AM05 gives GePdPt$_5$Si$_5$ (Pm) (remark: doubtful: it includes the strain energy of another functional's geometry) an E$_f$ of -0.6 eV atom⁻¹.

SevenNet-0 (machine-learned potential) predicts that Co$_3$GeHf$_3$Si$_2$ (P$\bar{6}$2m) has a bulk elastic modulus of 167 GPa.

SevenNet-l3i5 (machine-learned potential) predicts that MnRuTi$_2$ (P4/mmm) has a Hill shear modulus of 31.53 GPa, an aggregate Young's modulus Y (VRH) of 89.28 GPa, an elastic constant C$_{11}$ of 236.3 GPa, an elastic constant C$_{12}$ of 141.7 GPa, an elastic constant C$_{13}$ of 147.2 GPa and an elastic constant C$_{33}$ of 248.7 GPa.

r2SCAN+rVV10 gives titanium(IV) sulfide (P$\bar{3}$m1) (+1.2% biaxial strain in the (0001) plane) (remark: without LO-TO splitting) a highest optical phonon frequency at Γ of 369 cm^-1.

AM05 gives Ge$_2$O$_6$Ti (C222) a volume per atom of 18 Å³ per atom.

DFT-PBEsol gives HfNbV₂O₈ (C2/m) (FM) a max. atomic spin moment m$_s$ of 1.378 μ_B.

GLLB-SC predicts that ordered Mg$_{0.5}$Zn$_{0.5}$Te (P3m1) has a theoretical E$_g$^dir of 2.063 eV.

PBE+U gives Ca4Ni6MoO16 (Fmm2) an a-axis lattice constant of 13.66 Å, a b of 13.67 Å and a unit-cell parameter c of 9.678 Å.

PET-OMat-S (machine-learned potential) gives Co$_3$TaTi$_2$ (Cm) a lowest zone-center optical phonon frequency (negative if imaginary) of 75.54 cm^-1.

DFT-PBE gives ordered Hf$_{0.5}$Zr$_{0.5}$C (P4/mmm) (-4.5% uniaxial strain along [100]) a lowest zone-center optical phonon frequency (negative if imaginary) of 177.9 cm^-1.

DFT (LDA) gives maldonite (Au$_2$Bi) (at 1.5 GPa) a N(E) within ~0.2 eV of E$_F$ of 0.225 states/eV per atom.

DFT (r2SCAN) gives HfOsSi (P-62m) (-2.4% uniaxial strain along [11-20]) a strain energy per atom of 9.360 meV atom⁻¹ and a uniaxial stress (tension positive) of -8.026 GPa.

PW91 predicts that AuCu$_3$Sn$_4$ (P2/m) (+0.5% biaxial strain in the (001) plane) has a N(E) within ~0.2 eV of E$_F$ of 0.325 states/eV per atom.

DFT (LDA) gives WC-type NbN (P-6m2) (+0.5% biaxial strain in the (0001) plane) a volume per atom of 11 Å³ per atom. Experimentally, unstrained NbN (P-6m2) has a volume of 10.44 Å³/atom (diffraction).

DFT-PBE predicts that BiBr$_6$Cs$_2$Tl (Fm$\bar{3}$m) (-0.8% biaxial strain in the (001) plane) has a hole eff. mass (directional harmonic avg.) of 0.175 mₑ, a strain energy per atom of 0.720 meV atom⁻¹ and an avg. in-plane stress (+ = tension) of -0.300 GPa.

BLYP predicts that HfO$_9$Pb$_3$Zr$_2$ (Cmmm) has a volume per atom of 15 Å³ per atom.

PET-MAD-S 1.6 (machine-learned potential) gives HfN$_3$Zr$_2$ (P2/m) a volume per atom of 12 Å³ per atom.

r2SCAN+rVV10 gives CNTaZr (P3m1) (-1% biaxial strain in the (0001) plane) a N(E) within ~0.2 eV of E$_F$ of 0.209 states/eV per atom and an average Fermi velocity of 5.447 10⁵ m/s.

DFT-PBEsol predicts that N$_2$NbV (P$\bar{3}$m1) has a ρ of 7.462 g/cm^3, a ⟨d$_{NN}$⟩ of 2.108 Å, an a-axis lattice constant of 2.825 Å, a unit-cell parameter c of 5.532 Å and an average of the 6 shortest interatomic distances from the Nb site of 2.204 Å.

DFT (r2SCAN) predicts that KErH₂ (P3̄m1) has a volume per atom of 20 Å³ per atom.

DFT-PBEsol predicts that rhombohedral antimony (R$\bar{3}$m) (-1% biaxial strain in the (0001) plane) has an a-axis lattice constant of 4.283 Å, a unit-cell parameter c of 11.17 Å, a ρ of 6.834 g/cm^3, a ⟨d$_{NN}$⟩ of 2.920 Å, a d$_{min}$(Sb–first shell) of 2.920 Å and a maximum first-shell bond length around antimony of 3.291 Å. As measured, unstrained Sb (grey, rhombohedral, R-3m) has a = 4.308 Å. As measured, unstrained Sb (α, R-3m) has a density of 6.68 g/cm³.

GW (G₀W₀@PBE) predicts that wurtzite indium(III) phosphide has a theoretical E$_g$^dir of 1.340 eV. Measurements on InP (P63mc) find a band gap of 1.42 eV (nanostructure, 300 K, photoluminescence).

WC gives ordered PbSe$_{0.5}$Te$_{0.5}$ (P3m1) a volume per atom of 39 Å³ per atom.

DFT-PBEsol gives MgNi2P (Pnma) (-0.5% uniaxial strain along [001]) a volume per atom of 12 Å³ per atom.

DFT (r2SCAN) predicts that ordered Zr$_{0.25}$Ti$_{0.75}$Si (Cmc2$_1$) (+3% biaxial strain in the (100) plane) has an a-axis lattice constant of 7.199 Å, a b of 10.47 Å, a unit-cell parameter c of 6.854 Å, a ρ of 4.463 g/cm^3, a ⟨d$_{NN}$⟩ of 2.515 Å and a d$_{min}$(Zr–first shell) of 2.674 Å.

DFT (r2SCAN) gives InLuO$_8$Ta$_2$ (P2) an a-axis lattice constant of 4.930 Å, a b of 5.765 Å, a unit-cell parameter c of 5.186 Å, a ρ of 8.790 g/cm^3, a ⟨d$_{NN}$⟩ of 1.964 Å and an angle β between the conventional lattice vectors a and c of 92.17 degrees.

DFT-PBE gives InAlSb2 (R3m) (-2% uniaxial strain along [0001]) a hole eff. mass (directional harmonic avg.) of 0.062 mₑ, a strain energy per atom of 3.223 meV atom⁻¹ and a uniaxial stress (tension positive) of -1.501 GPa.

DFT-PBE gives Ba$_2$O$_8$Pt$_3$Zr$_2$ (I4/mmm) (remark: doubtful: it includes the strain energy of another functional's geometry) an E$_f$ of -1.4 eV atom⁻¹.

revPBE predicts that CoCu$_2$Pt$_3$ (P3m1) (-1.5% biaxial strain in the (11-20) plane) has a N(E) within ~0.2 eV of E$_F$ of 0.717 states/eV per atom, a spin polarization near E$_F$ of -41.29 % and a max. atomic spin moment m$_s$ of 1.851 μ_B.

HSEsol gives CeCs$_3$F$_6$ (Fm$\bar{3}$m) a max. atomic spin moment m$_s$ of 0.929 μ_B.

Vashishta (force field) gives 4H-silicon carbide (-4.5% biaxial strain in the (0001) plane) a strain energy per atom of 68.14 meV atom⁻¹ and an avg. in-plane stress (+ = tension) of -25.99 GPa.

SevenNet-l3i5 (machine-learned potential) predicts that monoclinic ZrO2 (P21/c) has a volume per atom of 12 Å³ per atom. Experimentally, it has a volume of 11.72 Å³/atom (diffraction).